Experiment gives Cs2HgSe2 (Pbam) an optical gap of 3.0 eV (at an unstated temperature, by diffuse reflectance, on a powder). Cs2HgSe2 (C2/m) was studied in evGW0@r²SCAN, where its theoretical Eg (direct) equals 3.649 eV.
GaIn₃TeSe₂S (#10) (+2.25% shear strain between [100] and [010]) was studied in TASK, where its theoretical Eg (direct) equals 1.469 eV.
PbAgOBr (#129) (at 2 GPa) was studied in HSE06, where its theoretical Eg (direct) equals 1.330 eV.
Within HSE06, YBr3 (P63/m) is found to have a theoretical Eg (direct) of 4.070 eV.
SnTi₃O₈ (#3) (+1.5% uniaxial strain along [100], other dimensions held) was studied in r2SCAN, where its theoretical Eg (direct) equals 2.938 eV.
Al₄BP₅ (#160) was studied in r²SCAN+SOC, where its theoretical Eg (direct) equals 1.357 eV.
Within GLLB-SC, HgPdCs₂Br₆ (#139) (-1% uniaxial strain along [100]) is found to have a theoretical Eg (direct) of 2.724 eV.
Experimentally, CuAlS2 (chalcopyrite, I-42d) has a band gap of 3.49 eV (direct). Within PBEsol, copper aluminum disulfide (#84) is found to have a theoretical Eg (direct) of 3.075 eV.
Ag3AsS4 (Pmn21) was studied in M06-2X, where its theoretical Eg (direct) equals 4.425 eV.
Within PBE0@PBE, ordered Zr₀.₅Hf₀.₅O₂ (#166) is found to have a theoretical Eg (direct) of 6.290 eV.
In experiments on unstrained Cu2ZnGeS4 (stannite, I-42m), the band gap is 2.25 eV (300 K, direct). stannite copper zinc germanium sulfide (#121) (+4.5% shear strain between [001] and [100]) was studied in PBEsol+D3(BJ), where its theoretical Eg (direct) equals 0.472 eV.
As measured, InSe (P63/mmc) has a band gap of 1.34 eV (as the energy of the lowest free exciton, at 17 K, by optical absorption, on a single crystal). beta-indium monoselenide (#194) (-1% uniaxial strain along [0001]) was studied in GW (G0W0 from HSE06), where its theoretical Eg (direct) equals 1.462 eV.
C6I2N4S2 (P21/c) (at 6 GPa) was studied in HISS+SOC, where its theoretical Eg (direct) equals 1.033 eV.
Within HSE06, BiNa₃As₆Se₁₂ (#147) is found to have a theoretical Eg (direct) of 1.928 eV and a harmonic mean of the directional hole effective masses of 0.848 m₀.
When unstrained ZnV2O6 (C2/m) is measured, the smallest direct gap is 2.6 eV (powder, diffuse reflectance). Within r2SCAN, brannerite-type zinc metavanadate (#12) (-2% uniaxial strain along [001]) is found to have a theoretical Eg (direct) of 2.434 eV.
post-aragonite CaCO3 (Pmmn) (at 6 GPa) was studied in HSE06, where its theoretical Eg (direct) equals 6.451 eV.